Computed values

compound; space group; case; experiment; theory; remark; net magnetization [μ_B/atom]
Co1 Cs1 S2; Immm; -3.6% uniaxial deformation along [001]; -; rVV10; -; 0.19
Lu2 Mg1 O6 Rh1; R3̄; -; -; PBEsol+U; -; 0.08
Al1 Co1 Mn2; F4̄3m; +3% biaxial (110) strain at constant perpendicular cell length; unstrained Al1 Co1 Mn2 (F-43m): saturation moment per atom = 0.515 μB (polycrystal, 5 K, SQUID VSM magnetisation); WC; -; 1.93
Cu3Au-type CrPt₃; -; +0.75% (001) biaxial strain; unstrained CrPt3 (Cu3Au type, Pm-3m): saturation moment per atom = 0.545 μB (0 K, ordered state); BEEF-vdW; -; 0.70
L12 FePd3; Pm-3m; -; saturation moment per atom = 1.06 μB (Cu3Au type, 300 K); rVV10; -; 1.06
Ba2 Mn2 O8 Sr1; R3̄m; +1.5% biaxial (0001) strain at constant perpendicular cell length; -; HSE12; -; 0.31
Mg3 Ni1 O4; Pm3̄m; -; -; DD-RSH-CAM; -; 0.00
MnPt2Ni2; C2/m; -; -; GGA-PBEsol; -; 0.79
Gd3 K1 Na2 S6; C2/m; -; -; r²SCAN; -; 1.75
Co2 Fe1 Pd1; P4mm; -; -; WC; -; 1.59
Fe5 Ga2 Ni1; I4/mmm; -3% biaxial (100) strain at constant perpendicular cell length; -; r2SCAN+rVV10; -; 1.54
Al1 Ru2; P3̄m1; constrained to the Cu₂Al lattice; -; HISS; -; 0.34
Fe1 H1 O2; P1; -; -; AK13; -; 0.00
Cr1 Cu1 Se4; P2/m; -; -; GGA-PBEsol; -; 0.00
NaMoTl2F6; Fm-3m; +1% biaxial strain in the (111) plane; -; GGA-PBEsol; -; 0.30
Hg5 Mn1 Se2 Te4; P3m1; -; -; r2SCAN+rVV10; not the ground state; 0.41